How well do first-principles methods describe CaWO4 (I41/a)?

C33. Experiment gives 135.6 GPa (4.2 K, ultrasound velocities). Calculations give 93.7 GPa with RPBE, 135.6 GPa with r²SCAN, 125 GPa with revTPSS, 128.7 GPa with GGA-PBEsol, 137 GPa with HSE06+D3, 130 GPa with optB86b-vdW, 147 GPa with SCAN, 140 GPa with r2SCAN+D3, 129 GPa with MS2, 113 GPa with GGA-PBE, 124 GPa with PBE0, 148.4 GPa with LDA, 118 GPa with B3LYP and 118 GPa with revPBE+D3.

Bulk modulus. Experiment gives 78 GPa. Calculations give 77.6 GPa with PBE0, 78.7 GPa with PBE+D3, 79.2 GPa with r2SCAN, Reuss's bound at 300 K, 83.1 GPa with vdW-DF3-opt2, 84.74 GPa with r²SCAN, 82.2 GPa with PET-MAD, Reuss's bound at 300 K, on a structure that the potential relaxed and DFT didn't, 81.54 GPa with GGA-PBEsol, 79.4 GPa with RPA, on the r2SCAN structure, 89.4 GPa with LAK, 72.2 GPa with GGA-PBE, 82.3 GPa with optB86b-vdW, 80.9 GPa with vdW-DF-cx, 77.2 GPa with HSE06 and 83.1 GPa with optB88-vdW.